r2SCAN meta-GGA gives beta-bismuth iron oxide a volume of 11.9 Å³/atom. In the lab, BiFeO3 (R3c) shows a volume of 12.47 Å³/atom (295 K, diffraction). r2SCAN meta-GGA gives ordered Ta$_{0.5}$Nb$_{0.5}$ON (C2/m) a volume of 13.5 Å³/atom. r2SCAN meta-GGA gives ordered K$_{0.625}$Na$_{0.375}$Ta$_{0.625}$Nb$_{0.375}$O$_{3}$ (P1) a volume of 12.6 Å³/atom. r2SCAN meta-GGA predicts that K$_{2}$LiInAs$_{2}$ (Cmce) has a volume of 26.8 Å³/atom. Experiment gives it a volume of 26.55 Å³/atom (diffraction). r²SCAN+rVV10 gives Hg$_{3}$SbI$_{3}$ (Pm) a volume of 37.4 Å³/atom. r²SCAN+rVV10 predicts that Li$_{2}$SrBi$_{2}$ (P4/nmm) has a volume of 26.6 Å³/atom. HSE06 hybrid DFT gives Cu$_{2}$CdGeTe$_{3}$S (Cm) a volume of 26.5 Å³/atom. r2SCAN meta-GGA predicts that ε-Fe$_{5}$Al$_{8}$ has a volume of 13.2 Å³/atom. r2SCAN meta-GGA predicts that LiFe2 (Fd-3m) has a volume of 13.8 Å³/atom. r2SCAN meta-GGA predicts that Mn$_{2}$Ga$_{5}$ (P4/mbm) has a volume of 14.8 Å³/atom. As measured, it has a volume of 15.19 Å³/atom (293 K, diffraction). r²SCANh predicts that CuMg$_{2}$InSe$_{4}$ (I$\bar{4}$2m) has a volume of 25.4 Å³/atom. r2SCAN meta-GGA gives zinc gallium sulfide (ZnGa$_{2}$S$_{4}$) (P$\bar{4}$2m) a volume of 20.7 Å³/atom.